[GGA-PBEsol] ordered Hf0.75Ti0.25S2 [Cmmm]: density = 6.245 g/cm³, mean distance to the nearest neighbour = 2.560 Å, lattice constant a = 7.875 Å, lattice constant b = 12.31 Å, lattice constant c = 4.606 Å, mean distance from the S site to its first shell of neighbours = 2.853 Å
[optB88-vdW] 2H-WSSe [P63mc]: volume = 19.9 Å³/atom
[r²SCAN] B11 ZrAg [P4/nmm]: density of states within about 0.2 eV of the Fermi level = 0.542 states/eV per atom, mean Fermi velocity = 5.054 10⁵ m/s, shear modulus (Hill average) = 51.33 GPa, Young's modulus (Hill average) = 134.1 GPa, elastic constant C11 = 158.9 GPa, elastic constant C12 = 92.22 GPa
[PET-OMat-S (machine-learned potential)] VWO5 [I4mm]: lowest optical phonon at the zone centre (negative if imaginary) = -552.2 cm⁻¹
[HSE] InNiBr3 [Pnma]: largest spin moment on one atom = 1.578 μB
[LAK] Cu3TeS3Cl [R3m], biaxial ε∥ = -2.4%, (10-10) plane: electron effective mass = 0.83 m_e
[PET-OMat-S (machine-learned potential)] TaWMo2P4 [Pmm2]: bulk modulus = 211 GPa
[GGA-PBEsol] Ba2AlTaO6 [P4/mmm]: volume = 12.7 Å³/atom
[LDA] rock salt cesium fluoride [Fm-3m]: mean electronic relative permittivity = 2.534, long-wavelength refractive index (mean over directions) = 1.592, birefringence (extraordinary less ordinary index) = 0.000 [experimental value: electronic permittivity 2.16, refractive index 1.477 (cubic, single crystal, at 589 nm, 298 K)]
[GGA-PBE] ordered Hf0.75Ti0.25C [Cmmm], +3% [010]/[100] shear strain: density of states within about 0.2 eV of the Fermi level = 0.144 states/eV per atom, energy relative to the unstrained cell = 5.618 meV/atom, shear stress = 4.974 GPa
[PBE+U] Sr2GdRuO6 [P2_1/c]: formation energy = -2.84 eV/atom
[PBE0@PBE] defect chalcopyrite cadmium thioaluminate [I-4], biaxial ε∥ = +2.4%, (110) plane: theoretical band gap = 4.38 eV [experimental value: CdAl2S4 (I-4): optical gap 3.94 eV (assuming a direct transition, at 85 K, from optical transmittance and reflectance, on a single crystal)]
[vdW-DF-C09] ordered Mg0.5Zn0.5O [P3m1], ordered, space group P3m1, 33% unlike pairs (remark: doubtful: it includes the strain energy of another functional's geometry): formation energy = -2.24 eV/atom
[SevenNet-l3i5 (machine-learned potential)] AlIn2GaO6 [R3]: formation energy = -1.95 eV/atom
[PBE+D3(BJ)] HfPtS4 [P2/m], under biaxial strain of +2.4% in the (100) plane, other dimensions fixed: lowest optical phonon at the zone centre (negative if imaginary) = -75.25 cm⁻¹
[PET-OMat-S+D3(BJ) (machine-learned potential)] ordered AlP0.2As0.8 [I-4], biaxial ε∥ = -4.5%, (001) plane: lowest optical phonon at the zone centre (negative if imaginary) = 108.0 cm⁻¹
[r²SCAN] HfSn3O8 [I-42m]: electron effective mass = 0.26 m_e
[GGA-PBEsol] hafnium nitride iodide (HfNI), sheet, biaxially strained in plane by -1% (remark: without LO-TO splitting): highest zone-center phonon = 634 cm-1
[revPBE+D3] β-lutetium pyrosilicate: theoretical band gap = 4.99 eV [experimental value: optical gap 7.15 eV (10 K, exciton peak in synchrotron VUV luminescence excitation)]
[GFN1-xTB (tight binding)] silver chloride (AgCl) [P6_3mc]: volume = 27.7 Å³/atom [experimental value: AgCl (Fm-3m): volume 21.33 Å³/atom (diffraction)]
[GGA-PBE] ordered GeS0.5Se0.5 [Pmn2_1] (remark: doubtful): electron effective mass = 0.32 m_e
[mBJ] dolomite CaMgC2O6 (remark: doubtful): electron effective mass = 3.02 m_e
[GGA-PBE] Lu4O3S3 [Cm] (remark: doubtful): hole mass (harmonic mean over directions) = 0.873 m_e
[GGA-PBEsol] Sn2ZrTiO6 [P4/mmm], at 8 GPa: volume = 12.5 Å³/atom